compound, space group, case, theory, remark, result, lab value
Ni5PtFeMn, Immm, "Au at the Pt position, 1 in 4", MACE-MPA-0 (machine-learned potential), -, substitution energy 1.07 eV, -
TiGeSi, Imm2, -, WC, -, density of states within about 0.4 eV of the Fermi level 0.559 states/eV per atom, -
Al5As4Sb, R3m, -, PBEsol, -, elastic constant C13 35.81 GPa; elastic constant C33 132.6 GPa; elastic constant C44 31.91 GPa; Poisson's ratio (Hill average) 0.270; Vickers hardness (empirical estimate) 5.518 GPa; longitudinal speed of sound in a polycrystal 5.504 km/s, -
Ta2NbC3, I4/mmm, "(110) surface, 4.5 Å film", PET-OMat-S (machine-learned potential), -, surface energy 1.41 J/m², -
Al6P5N, P31m, "neutral P-site vacancy (site 2 of 2), 36-atom cell", LDA, doubtful, net spin moment of the cell 0.250 μB; largest spin moment on one atom 0.008 μB, -
ZrHf2Se4Te2, C2/m, "Sb at the Se position (next to 2 Hf and 1 Zr), 12.5% Sb", PBE+D3(BJ), -, lattice constant a 14.28 Å; lattice constant b 3.759 Å; lattice constant c 9.019 Å; mean distance from the doped site to its 3 nearest neighbours 2.884 Å; change in volume per atom -0.640 %, -
InN, F-43m, "neutral In vacancy, 32-atom cell, N-rich", PBEsol, -, formation energy 6.55 eV, -
Ge-I, -, "(110) facet, 14.3 Å film, hydrogen-capped", r²SCAN, -, distance between the film's outermost nuclei other than H 11.95 Å; shortest distance between two atoms other than H 2.435 Å, -
Sc4ZnMgO8, F-43m, -, SevenNet-l3i5 (machine-learned potential), -, volume 12.2 Å³ per atom, -
VTaC2, R-3m, "(10-10) surface, 3.5 Å film", PET-MAD-S 1.6 (machine-learned potential), -, surface energy 2.94 J/m², -
BiSbSeTe2, R3m, "sheet, 1 layer", PBE+D3(BJ), doubtful, ionization potential 5.63 eV, -
HgCuZr4, P4/mmm, "(101) facet, 12.4 Å film", vdW-DF-cx, -, density of states within about 0.2 eV of the Fermi level 1.034 states/eV per atom, -
CrPAs, C2/m, "(100) facet, 10.9 Å film", PBEsol, doubtful, work function 4.64 eV, -
Ge3Si2C, Imm2, "(100) facet, 9.1 Å film", LDA, "doubtful: the average over energy may be far from the value at the Fermi level itself, and can even change the other way", density of states within about 0.2 eV of the Fermi level 0.163 states/eV per atom, -
B1 MgO, -, "(001) facet, 4.2 Å film", PBE, -, electron affinity 1.87 eV, "MgO (rocksalt, Fm-3m): electron affinity = 0.85 eV (300 K)"
Hf2CO, R-3m, -, PBE, -, density of states within about 0.2 eV of the Fermi level 0.261 states/eV per atom; mean Fermi velocity 6.839 10⁵ m/s; shear modulus (Hill average) 113.1 GPa; Young's modulus (Hill average) 286.6 GPa; elastic constant C11 377.1 GPa; elastic constant C12 137.4 GPa, -
Sn4Te5SSe2, -, freestanding sheet, PBEsol, doubtful, work function 5.07 eV, -
IrGe, Pnma, -, rev-vdW-DF2, -, volume 16.1 Å³ per atom, volume = 15.37 Å³/atom (diffraction)
Ni2B, I4/mcm, "(101) facet, 8.0 Å film", PBE+rVV10L, -, work function 4.94 eV, -
SnBi2GeO7, Imma, -, SevenNet-l3i5+D3(BJ) (machine-learned potential), doubtful: the cell and its end members may not have kept one structure, energy of mixing from Bi2Sn2O7 and Bi2Ge2O7 in the Fd-3m structure 0.983 meV/atom, -
Pt3Pa, P63/mmc, -, r²SCAN, -, lattice constant a 5.715 Å; lattice constant c 5.088 Å; density 18.84 g/cm³; mean distance to the nearest neighbour 2.840 Å; shortest distance between two atoms 2.834 Å, "a = 5.704, c = 4.957 Å (powder, Debye-Scherrer X-ray diffraction)"
GaAgSbCl, R3m, "(11-20) facet, 6.5 Å film", PBE+rVV10L, -, ionization potential 5.31 eV, -
Ga3InN4, Cm, "(010) facet, 6.5 Å film", optB86b-vdW, doubtful: it includes the strain energy of another functional's geometry, surface energy 1.74 J/m², -
Ti8C5, R-3m, -, PBEsol, -, volume 12.1 Å³ per atom, -